Crystal & Symmetry & Case & Method & Remark & Result & experiment \\
\hline
Al1 O4 P1 & No. 4 & (0 0 1) facet, thickness t = 13.5 Å & vdW-DF-cx & - & electron affinity 3.42 eV & - \\
ordered Mg$_{0.2}$Zn$_{0.8}$Te & No. 160 & - & PET-OMAD-S (machine-learned potential) & without LO-TO splitting & top optical phonon 284 cm⁻¹ & - \\
ZrSe3 & P21/m & - & r2SCAN+D3(BJ) & - & energy of formation -1.25 eV per atom & - \\
ordered Sn$_{0.25}$Ge$_{0.75}$S$_{0.5}$Te$_{0.5}$ & No. 6 & - & DFT-PBE & - & density 5.201 g/cm³; mean distance to the nearest neighbour 2.653 Å; lattice constant a 6.084 Å; lattice constant b 4.078 Å; lattice constant c 8.525 Å; β of the conventional cell 98.06 ° & - \\
Nb1 W1 & No. 65 & (0 1 0) facet, thickness t = 20.5 Å & DFT-PBEsol & - & work function 4.88 eV & - \\
Hf1 Se6 Ti1 Zr1 & No. 146 & sheet, number of layers: 1 & rev-vdW-DF2 & doubtful: the gap is so narrow that the bands may be crossed or inverted & calculated band gap 0.13 eV & - \\
Sc1 Zn3 & No. 194 & - & DFT-PBEsol & - & calculated band gap 0.00 eV & - \\
ordered Ga$_{0.2}$Al$_{0.8}$As & No. 8 & Pb$_{\mathrm{Al}}$ defect (site 4 of 4), 1/20 substitution & PBE+D3 & doubtful & net spin moment of the cell 0.222 μB; largest spin moment on one atom 0.037 μB & - \\
N2 Si1 Zn1 & No. 160 & (11$\bar{2}$0) facet, thickness t = 9.2 Å & DFT-PBEsol & - & mean distance to the nearest neighbour 1.763 Å; distance between the film's outermost nuclei 8.438 Å; shortest distance between two atoms 1.644 Å & - \\
Al2 B2 N1 P3 & No. 6 & - & PBE+D3(BJ) & doubtful: it includes the strain energy of another functional's geometry & energy of formation -0.38 eV per atom & - \\
Cl3 Rb1 Zn1 & No. 194 & - & optB88-vdW & - & volume 25.5 Å³ per atom & - \\
ferroelectric LiNbO$_3$ & - & (11$\bar{2}$0) facet, thickness t = 10.4 Å & HSE06@PBE & - & ionization potential 7.88 eV & - \\
RhNiAs & P4/nmm & (100) surface, 3.6 Å film & DFT-PBE & - & density of states within about 0.2 eV of the Fermi level 0.842 states/eV per atom & - \\
hexagonal TaB$_2$ & - & - & DFT-PBEsol & - & density of states within about 0.2 eV of the Fermi level 0.322 states/eV per atom; mean Fermi velocity 8.924 10⁵ m/s & - \\
Hf2 Se8 Ta1 Zr1 & No. 10 & Sn$_{\mathrm{Hf}}$ defect (site 2 of 2), 1/4 substitution & PBE+D3(BJ) & - & density of states within about 0.4 eV of the Fermi level 0.279 states/eV per atom & - \\
ordered SrHf$_{0.5}$Zr$_{0.5}$O$_3$ & No. 87 & (1 0 0) facet, thickness t = 5.7 Å & DFT-PBEsol & - & mean distance to the nearest neighbour 2.080 Å; distance between the film's outermost nuclei 4.709 Å; shortest distance between two atoms 1.912 Å & - \\
rhombohedral Bi$_2$Se$_3$ & - & sheet, 2 monolayers & PBE+D3(BJ) & - & electron affinity 5.06 eV & - \\
hcp Ru & P63/mmc & - & DFT-PBEsol & - & lattice constant a 2.691 Å; lattice constant c 4.244 Å; density 12.61 g/cm³; mean distance to the nearest neighbour 2.630 Å; shortest distance between two atoms 2.630 Å & a = 2.704, c = 4.278 Å (powder, X-ray diffraction), density = 12.2 g/cm³ (hexagonal close packed) \\
Se5 Te3 & No. 221 & - & DFT-PBEsol & - & density of states within about 0.4 eV of the Fermi level 0.545 states/eV per atom; highest zone-centre vibration of the computed cell 185.7 cm⁻¹ & - \\
Pd1 Pt1 S2 Se2 & No. 7 & sheet, 2 monolayers & DFT (LDA) & - & ionization potential 5.30 eV & - \\
O8 Sn1 Ti3 & No. 71 & N$_{\mathrm{O}}$ defect (site 1 of 3), with 12.5% nitrogen & LDA+U & - & net spin moment of the cell 0.992 μB; largest spin moment on one atom 0.522 μB & - \\
WMoSi4 & P4/mmm & neutral Si vacancy (next to 1 Mo, 5 Si and 4 W), 24-atom cell, from the pure elements & MACE-MPA-0 (machine-learned potential) & - & defect formation energy 2.21 eV & - \\
Ag1 Se1 & No. 216 & (1 1 0) facet, thickness t = 8.3 Å & DFT-PBEsol & - & work function 5.68 eV & - \\
Zn2SnGeN4 & Pc & - & HSE06@PBE & - & calculated band gap 2.18 eV & - \\
B2 RuAl & - & - & DFT-PBE & - & energy of formation -0.64 eV per atom & formation enthalpy = -120 kJ/mol \\
Cl1 In1 & No. 63 & (0 0 1) facet, thickness t = 6.7 Å & HSE06@PBE & - & ionization potential 5.66 eV & - \\
Nb2 O5 & No. 11 & sheet, 2 monolayers & HSE06@PBE & - & calculated smallest direct gap 4.769 eV & bulk Nb2 O5 (orthorhombic, Pbam): band gap = 3.5 eV \\
Sc3InGa2N6 & Cm & neutral Sc vacancy (site 2 of 3), 24-atom cell, from the pure elements & r2SCAN+rVV10 & - & defect formation energy 9.31 eV & - \\
LaY3N4 & Pm-3m & - & PET-OMat-S (machine-learned potential) & - & energy of mixing from LaN and YN in the Fm-3m structure 66.19 meV/atom & - \\
WC-type WN & - & (11$\bar{2}$0) facet, thickness t = 10.0 Å & DFT-PBE & - & work function 4.46 eV & WN (phase not stated): work function = 5 eV \\
trirutile MgTa$_2$O$_6$ & - & Nb$_{\mathrm{Ta}}$ defect, 1/8 substitution & HSE06@PBE & - & calculated widest gap near the Fermi level 4.626 eV; calculated gap between filled and empty levels 4.626 eV & undoped MgTa2O6 (P42/mnm): band gap = 4.28 eV (absorption edge in optical transmission) \\
CaZrPt6B & P4mm & neutral Ca vacancy, 36-atom cell & DFT-PBEsol & - & mean outward shift of the defect site's first shell of neighbours -0.035 Å; largest shift of a host atom 0.119 Å & - \\